[r²SCAN] NaCaFeReO6 [P21]: density = 5.97 g/cc, formation energy ΔE_cp relative to the most competing phases = 3 meV per atom, energy of cohesion = 5.40 eV per atom, Fermi-level density of states = 0.20 per eV per atom
[r²SCAN] Sc4GeTe3 [Cmmm]: surface energy of the most stable facet and termination = 0.49 J/m2, work function Φ for the most stable facet and termination = 3.52 eV
[r2SCANh] Mg2TiO4 (dimagnesium titanate) [P4_122]: net magnetic moment μ = 0.00 μ_B/atom
[GGA-PBEsol] A15 V3Ge: density = 7.19 g/cc, formation energy ΔE_cp relative to the most competing phases = -66 meV per atom, Fermi-level density of states = 1.83 per eV per atom
[r²SCAN] Hg12Cd11AuO24 [C2/m]: E_form = -0.78 eV per atom
[r²SCAN] Ca2AuN [Cmcm]: V/N = 19.7 A^3/atom; vs measured: volume 19.89 Å³/atom (diffraction)
[r²SCAN] Ag16AlB15Se32 [I-4]: E_form = -0.16 eV per atom
[r2SCAN+rVV10] perovskite barium uranate(IV) [Pnma]: V/N = 17.1 A^3/atom
[r²SCAN] Sc4GeN3 [P6_3/mmc]: E_form = -1.83 eV per atom
[HSE] CaCu16Cd7Si8S32 [Cm]: V/N = 19.6 A^3/atom
[r²SCAN] BiInTeO6 [P-31c]: V/N = 13.8 A^3/atom
[Slack's formula on r2SCAN+rVV10's elastic constants] CrAl15Sb12As4 [R3m]: κ_L (Slack, 300 K) = 1.4 W/m·K
[r²SCAN] HoMgIn [P-62m] (remark: 4f moments left out): net magnetic moment μ = 0.00 μ_B/atom
[r²SCAN] Ca4ZnO5 [I4]: rigidity modulus = 69 GPa, Young's modulus E = 174 GPa
[r2SCAN+rVV10] CdC2Se2O6F6 [R-3], (0001) surface: χ (semilocal DFT) = 3.03 eV, depth of the valence band maximum below the vacuum level in semilocal DFT = 7.25 eV
[r²SCAN] Nd2O3 [P-3m1] (remark: 4f moments left out): net magnetic moment μ = 0.00 μ_B/atom